How well do first-principles methods describe RbMnSb (P4/nmm)?

### Lattice constant c
| source | value | notes |
|---|---|---|
| PBEsol | 8.561 Å | calculated |
| rev-vdW-DF2 | 8.511 Å | calculated |
| measured | 8.45 Å | powder, 9.9 K, neutron diffraction |

### Lattice constant a
| source | value | notes |
|---|---|---|
| rev-vdW-DF2 | 4.608 Å | calculated |
| PBEsol | 4.565 Å | calculated |
| measured | 4.733 Å | diffraction |
| measured | 4.717 Å | powder, 9.9 K, neutron diffraction |

### Volume
| source | value | notes |
|---|---|---|
| PBEsol | 29.74 Å³/atom | calculated |
| PET-OMat-S (machine-learned potential) | 33.4 Å³/atom | calculated |
| r2SCAN | 31.89 Å³/atom | calculated |
| SCAN | 31.46 Å³/atom | calculated |
| SevenNet-0 (machine-learned potential) | 33.58 Å³/atom | calculated |
| rev-vdW-DF2 | 30.13 Å³/atom | calculated |
| BEEF-vdW | 32.78 Å³/atom | calculated |
| LDA | 27.59 Å³/atom | calculated |
| PBE | 31.78 Å³/atom | calculated |
| r2SCAN+rVV10 | 31.03 Å³/atom | calculated |
| PBE+U | 33.85 Å³/atom | calculated |
| measured | 31.60 Å³/atom | diffraction |